First-principles data

VSSe (space group P3m1, No. 156), 2D sheet, 1 layer by GGA-PBEsol (remark: doubtful) → calculated bandgap 0.00 eV
MgZn2HgSe4 (space group Pmm2, No. 25) by HSE06@PBE → calculated bandgap 1.51 eV
alpha-molybdenum disilicide (space group I4/mmm, No. 139), (110)-oriented surface, 11.3 Å film by vdW-DF-C09 → calculated bandgap 0.00 eV
GeSi2N4 (space group P2_1/m, No. 11), (010)-oriented surface, 5.9 Å film by HSE03 → calculated bandgap 2.61 eV
NiCu5 (space group C2/m, No. 12), (010)-oriented surface, 15.1 Å film by r²SCAN → calculated bandgap 0.00 eV
bcc molybdenum, (110)-oriented surface, 15.5 Å film by GGA-PBEsol → calculated bandgap 0.00 eV; vs experimental value: bulk Mo (Im-3m): band gap = 0 eV (a metal, no gap)
Mg2PCl (space group P-6m2, No. 187), (11-20)-oriented surface, 9.0 Å film by GGA-PBE → calculated bandgap 1.80 eV
CuInO2 (space group P3m1), (11-20) surface, 7.0 Å film by r²SCAN → calculated bandgap 0.00 eV
wurtzite ZnO (space group P63mc), (10-10) surface, 5.7 Å film by GGA-PBEsol → calculated bandgap 1.57 eV; vs experimental value: bulk ZnO (P63mc): band gap = 3.2 eV (300 K)
TaNb3As6P2 (space group Cm, No. 8) by r²SCAN → calculated bandgap 0.00 eV
germanium monosulfide, 2D sheet by rSCAN (remark: doubtful: it relaxed to a cell whose proportions differ from the given one's by over 8%) → calculated bandgap 1.99 eV
1T-HfS2 (space group P-3m1), sheet, 2 layers by PBE0@PBE → calculated bandgap 2.71 eV; vs experimental value: bulk HfS2 (P-3m1): band gap = 1.9 eV
GeSb2SeTe3 (space group R3m) by LDA (VWN) → calculated bandgap 0.23 eV
CdZnSe2 (space group P3m1, No. 156), (11-20)-oriented surface, 6.2 Å film by PBEsol+D3(BJ) → calculated bandgap 1.89 eV; vs experimental value: bulk CdZnSe2 (alloy, F-43m): band gap = 2.1 eV (experimental value quoted from Adachi's 2009 compilation)
BNbO4 (space group I41/amd), (110) surface, 6.5 Å film by HSE06@PBE → calculated bandgap 4.84 eV
MgPb, (100) film, about 11 Å thick (on the ordered crystal's own axes) by GGA-PBEsol → calculated bandgap 0.00 eV